First-principles data

Experimentally, HBr (Cmc21) has a = 6.12, b = 5.44, c = 5.614 Å (diffraction, on the paper's own axes). r2SCAN+D3(BJ) predicts that hydrogen bromide phase III (-2.4% biaxial strain in the (001) plane) (remark: doubtful) has a unit-cell edge length a of 6.051 angstrom and a unit cell dimension c of 5.489 angstrom.
r2SCAN+rVV10 gives V2SSe3 (space group Pmn2_1) (+1.5% biaxial strain in the (001) plane) a unit-cell edge length a of 3.387 angstrom, a b-axis lattice constant of 6.003 angstrom, a unit cell dimension c of 12.06 angstrom, a calculated density of 5.022 g/cm^3, a mean NN distance of 2.406 angstrom and a shortest center-to-vertex distance in the Se coordination polyhedron of 2.451 angstrom.
HSE06+D3 gives In5Ga3Te4Se4 (space group P3m1) (-0.5% biaxial strain in the (0001) plane) a unit-cell edge length a of 4.048 angstrom, a unit cell dimension c of 34.87 angstrom, a calculated density of 5.402 g/cm^3, a mean NN distance of 2.651 angstrom, a shortest center-to-vertex distance in the Ga coordination polyhedron of 2.554 angstrom and a maximum distance from Ga to its first-shell neighbors of 2.660 angstrom.
PBEsol predicts that the Mn-Fe-Ni compound Mn3Fe2Ni2 (space group Imm2) (remark: doubtful) has a unit-cell edge length a of 2.454 angstrom, a b-axis lattice constant of 3.481 angstrom, a unit cell dimension c of 17.29 angstrom, a calculated density of 8.857 g/cm^3, a mean NN distance of 2.428 angstrom and a shortest center-to-vertex distance in the Ni coordination polyhedron of 2.419 angstrom.
r2SCAN+D3(BJ) predicts that C7H6N4S (space group P-1) (remark: doubtful: two programs disagree under rVV10) has a unit-cell edge length a of 3.817 angstrom.
r2SCAN gives Sr4Li3AgTe4F4 (space group I-42m) (-1% uniaxial strain along [110]) a unit-cell edge length a of 6.089 angstrom, a unit cell dimension c of 19.13 angstrom, a calculated density of 4.989 g/cm^3, a mean NN distance of 2.636 angstrom, a shortest center-to-vertex distance in the Li coordination polyhedron of 2.739 angstrom and a maximum distance from Li to its first-shell neighbors of 3.045 angstrom.
r2SCAN gives Zr4CrN5 (zirconium chromium nitride) (space group R-3m) a unit-cell edge length a of 3.203 angstrom, a unit cell dimension c of 38.59 angstrom, a calculated density of 7.077 g/cm^3 and a mean NN distance of 2.236 angstrom.
r2SCAN predicts that CsSe3 (cesium selenide) (space group P-1) (+1.6% uniaxial strain along [001]) has a unit-cell edge length a of 4.805 angstrom, a b-axis lattice constant of 9.943 angstrom, a unit cell dimension c of 12.32 angstrom, a calculated density of 4.205 g/cm^3, a mean NN distance of 2.686 angstrom and a shortest center-to-vertex distance in the Se coordination polyhedron of 2.326 angstrom.